Calculated properties

r²SCAN predicts that NaLiTeO4 (space group I-4) has an atomic volume of 16 A^3/atom.
PET-OMAD-S (machine-learned potential) gives gallium(III) phosphide (space group #36) an atomic volume of 20 A^3/atom. Experiment gives GaP (F-43m) a volume of 20.24 Å³/atom (diffraction).
HSE06 gives β-niobium subcarbide (space group #162) an atomic volume of 14 A^3/atom.
r²SCAN gives Rb<sub>3</sub>ClBr<sub>2</sub> (space group #71) an atomic volume of 40 A^3/atom.
mBEEF predicts that SnCu<sub>3</sub> (space group #221) has an atomic volume of 14 A^3/atom. Experiment gives SnCu3 (Cmcm) a volume of 14.28 Å³/atom (293 K, diffraction).
PBEsol gives aurous sulfide (space group #224) (at 4 gigapascals) an atomic volume of 23 A^3/atom. As measured, Au2S (Pn-3m) at ambient pressure has a volume of 21.09 Å³/atom (diffraction).
vdW-DF3-opt2 gives Mg<sub>3</sub>BeSe<sub>4</sub> (space group #121) an atomic volume of 24 A^3/atom.
PBEsol predicts that Ga<sub>2</sub>BiLaO<sub>6</sub> (space group #146) has an atomic volume of 12 A^3/atom.
r²SCAN gives BaGaAl (space group P4/nmm) an atomic volume of 28 A^3/atom.
r²SCAN predicts that silver(I) fluoride (space group #194) has an atomic volume of 14 A^3/atom. Experiment gives AgF (Fm-3m) a volume of 14.89 Å³/atom (diffraction).
PET-MAD-S 1.6 (machine-learned potential) gives Sb<sub>2</sub>SO<sub>6</sub> (space group #15) (-1.5% isotropic strain within the (010) plane) an atomic volume of 14 A^3/atom.
TM gives Nb<sub>2</sub>SrBaO<sub>6</sub> (space group #225) (at 10 gigapascals) an atomic volume of 13 A^3/atom.